Calculated properties

According to DFT-LDA, tetragonal AgHI2 (I4/mcm) (remark: doubtful: it includes the strain energy of another functional's geometry) has a formation energy from the elements of -0.17 eV/atom. At the r2SCAN meta-GGA level, tetragonal Zr2Ti2SnSb (I4mm) shows a calculated band-gap energy of 0.00 eV. According to MS2, tetragonal Lu2SiSe (P4/mmm) (remark: doubtful: it includes the strain energy of another functional's geometry) has a formation energy from the elements of -1.21 eV/atom. At the r2SCAN meta-GGA level, rhombohedral ordered Hg0.5Zn0.5O (R3m) shows a calculated band-gap energy of 0.00 eV. According to DFT (PBEsol), D022-TiGa3 has a Debye characteristic temperature from elastic data of 456.7 K. According to mBJ, rhombohedral CdIn2PbCl6 (R3) has a calculated band-gap energy of 3.19 eV. According to PET-MAD-S 1.6 (machine-learned potential), rhombohedral ordered Ga0.25Al0.75P0.5Sb0.5 (R3m) ([11-20]–[1-100] shear strain: +3.6%) (remark: without LO-TO splitting) has an ω_max(Γ) of 433 1/cm. According to SevenNet-l3i5 (machine-learned potential), rhombohedral K2TlAsI6 (R3) has an atomic volume of 48.5 Å^3/atom. According to evGW@r2SCAN, orthorhombic SiTe (Cmc2_1) ((010)-plane biaxial strain: -3%, cell clamped out of plane) has a calculated minimum vertical band gap of 1.122 eV. According to HSE06 hybrid DFT, monoclinic CrBiO4 (C2/c) (remark: doubtful: it relaxed to a cell whose proportions differ from the given one's by over 8%) has a largest atomic spin magnetic moment of 0.841 Bohr magnetons. At the r2SCAN meta-GGA level, Ba2IrCu (R3m) (at 0.5 GPa) shows a volumetric change of -2.404 %. At the r2SCAN+D3(BJ) level, In3N2P (I-4m2) shows an atomic volume of 18.3 Å^3/atom. According to r2SCAN meta-GGA, tetragonal ordered HfSn0.5Si0.5O4 (I-4m2) has a formation energy from the elements of -3.04 eV/atom. According to MS1, tetragonal ordered AlP0.5As0.5 (P-4m2) (pressure: 2 GPa) has an atomic volume of 21.4 Å^3/atom. According to HSE06 hybrid DFT, CSi5 (P3m1) has a calculated band-gap energy of 0.00 eV. At the r2SCAN+D3(BJ) level, Mg2Zn3S5 (R3m) (remark: doubtful: it includes the strain energy of another functional's geometry) shows a formation energy from the elements of -1.29 eV/atom. At the PET-OMat-S+D3(BJ) (machine-learned potential) level, monoclinic MgZnCdSSe2 (Cc) shows a formation energy from the elements of -0.88 eV/atom. At the PBEsol+D3(BJ) level, trigonal ordered Hg0.25Cd0.75Se0.25Te0.75 (P3m1) shows a calculated band-gap energy of 0.00 eV. According to Stillinger-Weber (force field), orthorhombic ordered Cd0.2Zn0.8Se0.8Te0.2 (Imm2) (pressure: 0.5 GPa) (remark: without LO-TO splitting) has an ω_max(Γ) of 331 1/cm. According to DFT (PBEsol), rhombohedral KMg4Sb3 (R-3m) has an atomic volume of 29.9 Å^3/atom. According to r2SCAN meta-GGA, orthorhombic B5N3AsP (Amm2) (remark: doubtful: the cell and its end members may not have kept one structure) has a ΔE_mix vs. Cm B5N3P2 and Cm B5N3As2 of 16.24 meV/atom. According to DFT (PBEsol), Ca3MgCu2 (P4/mmm) has a density of states within about 0.4 eV of the Fermi energy of 0.731 states/eV per atom and a highest Gamma-point phonon wavenumber of the calculated cell of 209.5 1/cm. According to vdW-DF, trigonal SrLaPt2Ga2 (P-3m1) (remark: doubtful: it includes the strain energy of another functional's geometry) has a formation energy from the elements of -0.97 eV/atom. According to PET-OMAD-S (machine-learned potential), monoclinic P2Se3 (P2_1/m) (remark: without LO-TO splitting) has an ω_max(Γ) of 357 1/cm. According to mBEEF, Sc3Ga (Pm-3m) has an atomic volume of 21.4 Å^3/atom. According to r2SCAN+SOC, In2GaAlAs3P (Cm) (-1% biaxial strain in the (001) plane) has a calculated band-gap energy of 0.90 eV. At the PBEsol+SOC level, cubic Co2GaGe (Fm-3m) shows a density of states within about 0.2 eV of the Fermi energy of 0.408 states/eV per atom, a largest atomic spin magnetic moment of 0.633 Bohr magnetons and a magnitude of the largest atomic orbital magnetic moment of 0.027 Bohr magnetons. According to AM05, monoclinic Hf5ZrC (Cm) has a density of states within about 0.4 eV of the Fermi energy of 0.866 states/eV per atom. At the vdW-DF3-opt2 level, trigonal KTlHfF6 (P312) shows a stiffness matrix element C33 of 20.37 GPa, a stiffness matrix element C44 of 8.48 GPa, a ν_VRH of 0.337, an isotropic aggregate VP of 2.571 km/s, an aggregate shear-wave velocity VS of 1.276 km/s and a Debye characteristic temperature from elastic data of 158.3 K. At the r2SCAN meta-GGA level, MnFe (Cmmm) shows a magnetic moment per atom of 3.26 μ_B/atom. At the HSE06 hybrid DFT level, AgGaTe2 (I-42d) (+1.5% biaxial strain in the (110) plane) shows an atomic volume of 31.5 Å^3/atom. As measured, unstrained AgGaTe2 (I-42d) has a volume of 29.51 Å³/atom (diffraction). At the r2SCAN meta-GGA level, Hf2MoVN2 (Pm) shows an atomic volume of 13.1 Å^3/atom.